Calculated properties

[DFT (PBEsol)] Sc2InGaN4 (C2/m): formation energy per atom = -1.00 eV per atom
[DFT (PBEsol)] CaMgSi2N4 (I-4): electron effective mass m* = 0.36 m₀
[HSE06 hybrid DFT] In2AlNP2 (I-4m2): lowest zone-centre optic mode frequency (negative when imaginary) = 97.43 cm^-1
[PET-OMat-S (machine-learned potential)] AgInSn2 (P4/mmm), strained +2.25% in shear between [100] and [001]: lowest zone-centre optic mode frequency (negative when imaginary) = 41.35 cm^-1
[r2SCAN meta-GGA] Gd3ZrO (P-4m2), -4.5% uniaxial strain along [001] (remark: doubtful: the cells may be in different spin or electronic states, so their differences needn't come from the stated change): electronic density of states near the Fermi level (within about 0.4 eV) = 0.869 states/eV per atom, highest zone-center phonon frequency of the computed cell = 451.6 cm^-1, largest local magnetic moment (spin contribution) = 7.159 μ_B, strain energy Es = 19.68 meV per atom, tension-positive uniaxial stress = -3.039 GPa
[HSE06 hybrid DFT] MgZn4O5 (R3m): electron effective mass m* = 0.27 m₀
[HSE06 hybrid DFT] AlB2N3 (P3m1), under uniaxial strain of +1% in the [11-20] direction: theoretical lowest direct bandgap = 5.727 eV
[r2SCAN meta-GGA] Cu2Co2PtNi (P4/mmm): cell volume per atom = 11.9 Å³/atom
[DFT-LDA] TiMo7 (P4/mmm), -3% biaxial strain in the (001) plane: electronic density of states near the Fermi level (within about 0.2 eV) = 0.516 states/eV per atom
[PET-MAD-S 1.6 (machine-learned potential)] CdY2Ag (P4/mmm), on the lattice of MgY2Ag (remark: without LO-TO splitting): highest Γ-point phonon frequency = 142 cm^-1
[PET-OMat-S (machine-learned potential)] Mg4VO5 (I4/m) (remark: not the ground state): elastic tensor component C44 = 112.7 GPa, isotropic Poisson ratio (VRH) = 0.194, speed of sound (longitudinal, polycrystalline) = 8.677 km/s, transverse elastic wave velocity in the polycrystal = 5.345 km/s, θD from the mean sound velocity = 818.0 K
[DFT (PBEsol)] BaS3 (Cmcm), on the lattice of BaSe3: theoretical lowest direct bandgap = 1.079 eV [measured: BaS3 (P-421m): optical gap = 2.6 eV (give or take 0.1, at room temperature, from a Tauc plot of transmittance, on a polycrystalline film)]